Experimentally, TbO2 (Fm-3m) has a = 5.22 Å (fluorite type).
Q: What does LDA+U give for fluorite terbium dioxide (valence configuration includes 4f)?
A: The cell parameter a is 5.201 angstrom.

Experimentally, Cs2HgCl4 (Pnma) has a = 9.814, b = 7.602, c = 13.42 Å (295 K, diffraction, on the paper's own axes).
Task: estimate the B3LYP result for cesium tetrachloromercurate (space group Pnma).
Answer: cell parameter a 10.103 angstrom, unit cell dimension b 7.967 angstrom and unit-cell edge length c 14.409 angstrom

Experimentally, TlBiS2 (R-3m) has a = 4.104, c = 21.93 Å (X-ray diffraction).
Q: What does DFT-PBE give for thallium bismuth sulfide (space group R-3m)?
A: The cell parameter a is 4.159 angstrom and the unit-cell edge length c is 22.343 angstrom.

Experimentally, Zn4Si2O7(OH)2·H2O (Imm2) has a = 8.366, b = 10.714, c = 5.113 Å (70 K, diffraction, on the paper's own axes).
Q: What does AM05 give for Zn4Si2O7(OH)2·H2O (space group Imm2)?
A: The cell parameter a is 8.462 angstrom, the unit cell dimension b is 10.754 angstrom and the unit-cell edge length c is 5.096 angstrom.

Experiment gives TlMnCl3 (Pm-3m) a = 5.004 Å (G0, cubic perovskite, 300 K).
Task: estimate the revPBE result for cubic perovskite thallium manganese chloride.
Answer: cell parameter a 5.132 angstrom

As measured, CaSiN2 (Pbca) has a = 5.123, b = 10.207, c = 14.823 Å (150 K, X-ray diffraction, on the paper's own axes).
Task: estimate the DFT-PBE result for orthorhombic calcium silicon nitride.
Answer: cell parameter a 5.166 angstrom, unit cell dimension b 10.280 angstrom and unit-cell edge length c 14.865 angstrom

When Cr2O3 (R-3c) is measured, a = 4.961 Å (corundum, 298 K).
Task: estimate the MS2 result for eskolaite (chromium(III) oxide).
Answer: cell parameter a 4.943 angstrom and unit-cell edge length c 13.656 angstrom

In the lab, CsAuCl3 (I4/mmm) shows a = 7.49, c = 10.87 Å (tetragonal perovskite superlattice).
Task: estimate the DFT-r2SCAN result for mixed-valence perovskite CsAuCl3.
Answer: cell parameter a 7.463 angstrom and unit-cell edge length c 10.972 angstrom

In the lab, MnB (Pnma) shows a = 5.56, b = 2.977, c = 4.145 Å (diffraction, on the paper's own axes).
Task: estimate the LAK result for FeB-type manganese monoboride.
Answer: cell parameter a 5.671 angstrom, unit cell dimension b 2.954 angstrom and unit-cell edge length c 4.190 angstrom

Measurements on VCl2 (P-3m1) find a = 3.601, c = 5.835 Å (CdI2 type).
Task: estimate the DFT-PBE result for CdI2-type vanadium(II) chloride (space group P-3m1).
Answer: cell parameter a 3.533 angstrom and unit-cell edge length c 6.863 angstrom

In experiments on Be (P63/mmc), a = 2.285, c = 3.585 Å (hexagonal).
Task: estimate the HSEsol result for beryllium (space group P63/mmc).
Answer: cell parameter a 2.259 angstrom and unit-cell edge length c 3.541 angstrom

Measurements on TiCo (Pm-3m) find a = 2.988 Å (cubic).
Task: estimate the revTPSS result for B2 TiCo (space group Pm-3m).
Answer: cell parameter a 2.955 angstrom

When CsSnI3 (Pnma) is measured, a = 10.35, b = 4.763, c = 17.684 Å (300 K, X-ray diffraction, on the paper's own axes).
Task: estimate the BLYP result for cesium tin iodide (space group Pnma) (remark: it relaxed far from the starting structure).
Answer: cell parameter a 9.205 angstrom, unit cell dimension b 12.824 angstrom and unit-cell edge length c 8.958 angstrom

Experiment gives TaRh3 (Pm-3m) a = 3.86 Å.
Task: estimate the revTPSS result for L12 TaRh3.
Answer: cell parameter a 3.848 angstrom

In experiments on Li4GeS4 (Pnma), a = 14.034, b = 7.755, c = 6.15 Å (diffraction, on the paper's own axes).
Task: estimate the rev-vdW-DF2 result for Li4GeS4 (space group Pnma).
Answer: cell parameter a 14.040 angstrom, unit cell dimension b 7.722 angstrom and unit-cell edge length c 6.154 angstrom

Experiment gives Mo2C (Pbcn) a = 4.733, b = 6.029, c = 5.205 Å (orthorhombic beta phase, 300 K, Pbcn setting, powder XRD, on the paper's own axes).
Task: estimate the BLYP result for orthorhombic dimolybdenum carbide.
Answer: cell parameter a 4.788 angstrom, unit cell dimension b 6.149 angstrom and unit-cell edge length c 5.300 angstrom

In experiments on RbBO2 (R-3c), a = 13.21, c = 7.78 Å.
Q: What does DFT (LDA) give for rubidium metaborate (space group R-3c)?
A: The cell parameter a is 12.930 angstrom and the unit-cell edge length c is 7.392 angstrom.

As measured, Ba3Ta2Se9 (P21/c) has a = 7.358, b = 12.374, c = 17.593 Å (monoclinic Ba3TM2Se9 type, 273 K, single-crystal XRD, on the paper's own axes).
Task: estimate the DFT-r2SCAN result for Ba3Ta2Se9 (space group P21/c).
Answer: cell parameter a 7.431 angstrom, unit cell dimension b 12.561 angstrom, unit-cell edge length c 17.754 angstrom and unit cell parameter beta 97.16 deg

Experimentally, Hf5Sn3 (P63/mcm) has a = 8.333, c = 5.694 Å (X-ray powder diffraction).
Task: estimate the DFT-r2SCAN result for Hf5Sn3 (space group P63/mcm).
Answer: cell parameter a 8.407 angstrom and unit-cell edge length c 5.705 angstrom

In the lab, Mg3(BO3)2 (Pnnm) shows a = 4.497, b = 5.398, c = 8.416 Å (diffraction, on the paper's own axes).
Task: estimate the DFT-PBEsol result for kotoite-type magnesium orthoborate.
Answer: cell parameter a 4.504 angstrom, unit cell dimension b 5.389 angstrom and unit-cell edge length c 8.434 angstrom

As measured, Sb2O5 (C2/c) has a = 12.65, b = 4.78, c = 5.42 Å (powder, X-ray diffraction, on the paper's own axes).
Q: What does PBE0 give for Sb2O5 (space group C2/c)?
A: The cell parameter a is 12.673 angstrom, the unit cell dimension b is 4.798 angstrom, the unit-cell edge length c is 5.439 angstrom and the unit cell parameter beta is 103.70 deg.

In the lab, OsTe2 (Pa-3) shows a = 6.382 Å (pyrite type).
Q: What does B3LYP give for pyrite-type osmium ditelluride?
A: The cell parameter a is 6.525 angstrom.

Experimentally, YPt3 (Pm-3m) has a = 4.075 Å (ordered Cu3Au type).
Task: estimate the revPBE result for L12 YPt3 (space group Pm-3m).
Answer: cell parameter a 4.144 angstrom

Experiment gives PrNi5 (P6/mmm) a = 4.958, c = 3.98 Å (diffraction).
Q: What does DFT-r2SCAN give for PrNi5 (space group P6/mmm)?
A: The cell parameter a is 4.944 angstrom and the unit-cell edge length c is 3.927 angstrom.